Simulation summary

[r²SCAN+D3(BJ)] Mg2SSe [P3m1], at 1 GPa: volume = 23.7 Å3/atom
[DFT-PBEsol] KLaZrRuO6 [F-43m]: volume = 12.8 Å3/atom
[DFT-r2SCAN] ordered Mg0.25Cd0.25Zn0.5O [P3m1, trigonal], (0001) plane strained biaxially by +0.75%: theoretical band gap Eg = 0.36 eV
[DFT-PBEsol] YGaAl2N4 (yttrium gallium aluminum nitride) [P3m1, trigonal]: ρ_calc = 4.514 g/cm^3, nearest-neighbor distance averaged over all atoms = 1.947 Å, unit-cell edge length a = 3.273 Å, c-axis length = 10.65 Å, average nearest-neighbor distance at the 4-coordinate Y site = 2.166 Å
[DFT-PBEsol] InAuSSe [R3m, rhombohedral]: ρ_calc = 8.638 g/cm^3, nearest-neighbor distance averaged over all atoms = 2.699 Å, unit-cell edge length a = 3.881 Å, c-axis length = 18.69 Å, average nearest-neighbor distance at the 6-coordinate Au site = 2.704 Å
[DFT-PBEsol] PbGe5C2 [P3m1, trigonal], external pressure of 16 GPa: unit-cell edge length a = 3.096 Å, c-axis length = 14.75 Å, ρ_calc = 8.061 g/cm^3, nearest-neighbor distance averaged over all atoms = 2.168 Å, shortest Pb nearest-neighbour distance = 2.760 Å, longest Pb–X distance (X = first-shell neighbor) = 3.096 Å
[TPSS] cubic TiSrO3 [Pm-3m, cubic]: volume = 12.1 Å3/atom; vs lab value: volume = 11.85 Å³/atom (diffraction)
[DFT-PBE] WSe2, sheet, +2% biaxial strain in its plane: lowest Γ-point phonon frequency excluding acoustic modes (imaginary reported as negative) = 165.1 cm^-1
[BLYP] LaBi2FeO6 [R3], at 20 GPa: net spin moment = 0.50 μB per atom
[DFT-r2SCAN] ZrTi2O6 (zirconium titanium oxide) [C222, orthorhombic], external pressure of 1.5 GPa: unit-cell edge length a = 5.733 Å, lattice parameter b = 10.27 Å, c-axis length = 6.426 Å, ρ_calc = 2.485 g/cm^3, nearest-neighbor distance averaged over all atoms = 1.817 Å, average nearest-neighbor distance at the 4-coordinate Ti site = 1.801 Å; vs lab value: ZrTi2O6 (srilankite, Pbcn) at ambient pressure: density = 4.77 g/cm³
[DFT-PBEsol] ordered Ge0.5Si0.5O2 [P321, trigonal]: electron effective mass = 0.57 mₑ
[GFN1-xTB (tight binding)] ZB GaAs, ε_biax = -2.4% in the (001) plane, all other strains zero: ΔE vs. the undeformed cell = 11.11 meV atom⁻¹, mean in-plane normal stress in the tension-positive convention = -3.324 GPa
[DFT (LDA)] ScAlN2 [C2/m], -1.6% biaxial strain in the (010) plane: volume = 9.4 Å3/atom
[SevenNet-l3i5 (machine-learned potential)] CsCl-type MgRh [Pm-3m]: volume = 15.3 Å3/atom; vs lab value: volume = 14.88 Å³/atom (diffraction)
[PET-OMat-S+D3(BJ) (machine-learned potential)] YAgSTe [Pmm2], -1% biaxial strain in the (001) plane: ΔE vs. the undeformed cell = 1.351 meV atom⁻¹, mean in-plane normal stress in the tension-positive convention = -0.879 GPa
[rev-vdW-DF2] B2NP [P-6m2, hexagonal] (remark: without LO-TO splitting): highest Γ-point phonon frequency = 1324 cm^-1
[B3LYP] Ge2ZrSnO6 [R3m, rhombohedral], (10-10) plane strained biaxially by -1%: theoretical band gap Eg = 4.04 eV
[DFT-PBEsol] LuYAl2O6 (lutetium yttrium aluminum oxide) [P4/mmm, tetragonal]: reciprocal of the direction-averaged inverse hole effective mass = 0.728 mₑ, Voigt–Reuss–Hill shear modulus = 148.3 GPa, modulus of elasticity (Hill average) = 362.9 GPa, single-crystal elastic constant C11 = 413.0 GPa, single-crystal elastic constant C12 = 122.4 GPa
[AM05] SiO2 [P6222, hexagonal], uniaxially strained by +0.5% along [1-100]: electron effective mass = 0.53 mₑ; vs lab value: SiO2 (amorphous): electron mass = 0.5 m_e (film, tunnelling effective mass, thermally grown thin oxide, Fowler-Nordheim tunnelling)
[DFT (LDA)] Sc2SrB2O7 [R32, rhombohedral]: theoretical band gap Eg = 4.50 eV
[DFT-PBEsol] ordered Mg0.5Zn0.5O [R-3m, rhombohedral]: lowest Γ-point phonon frequency excluding acoustic modes (imaginary reported as negative) = 165.1 cm^-1, average high-frequency dielectric constant = 4.030, direction-averaged n(0) = 2.007, Δn (ne − no) = -0.018
[DFT (LDA)] WRe2S6 (tungsten rhenium sulfide), freestanding sheet: CBM depth below vacuum = 4.57 eV
[DFT-r2SCAN] Ca2OF2 [Cmmm, orthorhombic], external pressure of 3 GPa (remark: doubtful): reciprocal of the direction-averaged inverse hole effective mass = 2.608 mₑ
[DFT-PBEsol] TiVO4 (titanium vanadium oxide) [Pmc21, orthorhombic]: density of electronic states g(E) within roughly 0.4 eV on either side of the Fermi level = 0.250 states/eV per atom, degree of spin polarisation around EF = 64.36 %, largest local magnetic moment (spin contribution) = 0.701 Bohr magnetons